Crystal; Symmetry; System; Functional; Remark; Result; lab value
MgAs2; P21/m, monoclinic; -; GGA-PBEsol; -; electronic DOS in a window of about ±0.2 eV centered on the Fermi energy 0.310 states/eV per atom; -
InAlO3; Pm-3m, cubic; -; RPA@r2SCAN; -; formation energy from the elements -2.10 eV/atom; -
ZnBiI; Cmcm, orthorhombic; +1.6% uniaxial strain along [001]; LDA; -; "E(ε) − E(0) 1.033 meV/atom; stress along the uniaxial loading direction (positive for tension) 0.617 GPa"; -
Cd2Zn4S3Se3; P3m1, trigonal; -; r²SCAN; -; "lattice constant a 3.991 Å; unit-cell edge length c 19.98 Å; ρ_calc 4.936 g/cm^3; average nearest-neighbor distance 2.424 Å"; -
Y2InAl; Amm2; -; r²SCAN; doubtful; mean Fermi speed 2.919 10⁵ m/s; -
TiTaWMo; Pm, monoclinic; -; rev-vdW-DF2; doubtful: it includes the strain energy of another functional's geometry; formation energy from the elements -0.07 eV/atom; -
Ta2Se; P4/nmm, tetragonal; -; HSE; -; atomic volume 19.5 Å^3/atom; volume = 18.67 Å³/atom (diffraction)
HfTiHg; P4/nmm, tetragonal; -; optB88-vdW; -; electronic DOS in a window of about ±0.2 eV centered on the Fermi energy 1.004 states/eV per atom; -
Ni2CuAuSn8; I4/mmm, tetragonal; -; GGA-PBEsol; -; atomic volume 21.5 Å^3/atom; -
IrRh2Pt; I-4m2, tetragonal; -; WC; doubtful: it includes the strain energy of another functional's geometry; formation energy from the elements 0.00 eV/atom; -
TaMoC2; R3m, rhombohedral; -; HSE; -; formation energy from the elements -0.33 eV/atom; -
BaIrPdO6; P312, trigonal; -2.4% biaxial strain in the (0001) plane; GGA-PBEsol; doubtful: two programs disagree under PBEsol; electronic DOS in a window of about ±0.2 eV centered on the Fermi energy 0.372 states/eV per atom; -
Al6N3PAs2; P31m, trigonal; -; GGA-PBEsol; -; atomic volume 15.6 Å^3/atom; -
Sn2SiC; P3m1, trigonal; +2% uniaxial strain along [0001]; LDA; -; atomic volume 20.5 Å^3/atom; -
LaHf2Cd3In6; C2/m, monoclinic; on the lattice of LaHf2Zn3In6; r²SCAN; without LO-TO splitting; highest Γ-point phonon frequency 208 cm-1; -
Ca4PAsBr2; P2/m, monoclinic; -; GGA-PBEsol; -; "directionally averaged hole effective mass (harmonic mean) 0.610 m₀; modulus of rigidity (Hill average) 22.35 GPa; Hill Young's modulus EH 55.68 GPa; ν_VRH 0.246; longitudinal acoustic velocity (polycrystalline average) 4.477 km/s"; -